{"formula": "Ba2N2Te", "sg": "C2/m, #12", "xc": "r2SCAN+D3, from the optical spectrum", "plasma frequency ω_p of the free electrons [eV]": 2.13}
{"formula": "InThLa2", "sg": "P4/mmm, #123", "xc": "PBEsol with the coupling to phonons", "linear specific heat coefficient [mJ/(mol K²)]": 33.58}
{"formula": "HfTi4Ta", "sg": "P6/mmm", "xc": "PET-OMAD", "MLIP-predicted thermal pressure coefficient αK_T at 300 K [MPa/K]": 2.25}
{"formula": "BaZn(BO3)F", "sg": "P-6", "xc": "r²SCAN", "formation energy [eV/atom]": -2.81}
{"formula": "ilmenite-type MnNiO3", "xc": "r2SCAN+rVV10", "total magnetic moment per atom [μB per atom]": 0.20, "expt.": "saturation moment per atom = 0.152 μB (0 K)"}
{"formula": "CrCl3", "sg": "P63/mcm, #193", "xc": "HSE06", "calculated bandgap energy [eV]": 4.00, "expt.": "CrCl3 (monoclinic layered, C2/m): optical gap = 3.1 eV (optical transmission)"}
{"formula": "LaPSe", "sg": "P21/m", "xc": "r²SCAN", "average volume per atom [Å3/atom]": 25.2}
{"formula": "Na2SnO3", "sg": "C2/m", "xc": "r²SCAN", "ε_∞": 3.21, "minimum optical vibrational frequency [cm-1]": 118, "max. Gamma-point phonon frequency (incl. LO/TO splitting) [cm-1]": 605, "frequency of Na vibrating in phase with its periodic images [cm-1]": 231}
{"formula": "AlMgTe2I", "sg": "P3m1, #156", "xc": "r2SCAN+rVV10", "formation energy [eV/atom]": -0.83}
{"formula": "CdNaP", "sg": "Pnma, #62", "xc": "a calculation of effective masses (r2SCAN on HSE06+D3's structure, without spin-orbit coupling)", "effective hole mass m_h* along the direction of smallest mass [m_e]": 0.41, "highest hole effective mass in any crystal direction [m_e]": 0.94, "energy separation between the highest and second-highest valence bands at the VBM k-point [eV]": 0.02, "smallest vertical gap to the next band up among states near the conduction band edge [eV]": 0.19, "minimum splitting between the top two valence bands near the VBM [eV]": 0.00, "r2SCAN mean effective mass m* of the heavier carrier type [m_e]": 0.65}
{"formula": "Ru3NbY2", "sg": "Cmmm, #65", "xc": "linear response in PBEsol", "λ_e-ph": 0.14}
{"formula": "MgLi4SeS2", "sg": "I-4m2, #119", "xc": "HSE06", "total magnetic moment per atom [μB per atom]": 0.00}
{"formula": "AsOBr", "sg": "C2, #5", "xc": "an optimally tuned hybrid with spin-orbit coupling", "calculated bandgap energy [eV]": 4.86}
{"formula": "K2SiF6", "sg": "P-3m1, #164", "xc": "r²SCAN", "formation energy [eV/atom]": -3.42, "expt.": "K2SiF6 (Fm-3m): formation enthalpy = -2956 kJ/mol (298.15 K, National Bureau of Standards evaluated thermochemical data)"}
{"formula": "NaAgRe2O8", "sg": "I-4", "xc": "an optimally tuned hybrid with spin-orbit coupling", "calculated bandgap energy [eV]": 5.26}
{"formula": "CaLi2C6P", "sg": "P3m1, #156", "case": "wavelength: 633, thickness: 10", "xc": "PBE, for the best-conducting or the mean polarisation", "lowest plasmon energy for the most conductive or the average polarisation [eV]": 7.56}
{"formula": "ordered K0.25Na1.75BeI4", "sg": "P-1, #2", "xc": "r2SCAN+rVV10", "pressure coefficient of the mean refractive index [10⁻³ per GPa]": 42.52, "stress-optical constant C_max [per TPa]": 15.2, "highest AO figure of merit for longitudinal acoustic waves [10⁻¹⁵ s³/kg]": 54.26, "maximum Brillouin figure of merit n⁷p²/(ρv) [10⁻⁹ m² s/kg]": 334.4}
{"formula": "CdSiO3", "sg": "R-3c, #167", "xc": "a calculation of effective masses (r2SCAN on HSE06's structure, without spin-orbit coupling)", "average hole effective mass [m_e]": 1.98, "electron density-of-states effective mass [m_e]": 0.35, "m*_e along the lightest axis [m_e]": 0.34, "largest principal value of the conduction-band effective mass tensor [m_e]": 0.38, "energy separation to the next conduction band at the CBM [eV]": 1.33, "m*_DOS,h [m_e]": 3.14}
{"formula": "AlHgCl4", "sg": "P-1, #2", "xc": "HSE06", "calculated bandgap energy [eV]": 3.67}
{"formula": "Mg4BaP", "sg": "Cmcm, #63", "xc": "r²SCAN", "integrated solar absorptance A_sol of an optically flat surface [%]": 34, "−ε′/ε″ (532 nm)": 0.73, "reflectance R at λ = 532 nm [%]": 63, "light transmittance τ_v of a layer of thickness 10 nm under daylight illumination [%]": 23, "absolute reflectance anisotropy between polarizations at 532 nm [points]": 19, "E_p,mid/E_p,max of the three principal plasma energies": 0.96}
{"formula": "AgYTe2", "sg": "P3m1, #156", "xc": "r²SCAN", "ε_∞": 8.75}
{"formula": "Heusler AlTaRu2", "sg": "Fm-3m, #225", "xc": "r²SCAN", "D_calc [g cm⁻³]": 11.73, "E_hull (compound itself excluded from the hull) [meV/atom]": -205, "crystal binding energy relative to isolated atoms [eV/atom]": 6.87, "density of states at the Fermi energy [per eV per atom]": 0.01}
{"formula": "HgIBr", "sg": "Pmmn, #59", "xc": "r2SCAN+rVV10", "D_calc [g cm⁻³]": 6.23, "crystal binding energy relative to isolated atoms [eV/atom]": 1.64}
{"formula": "MgNa2GeO4", "sg": "Pc, #7", "xc": "r²SCAN", "calculated bandgap energy [eV]": 4.04}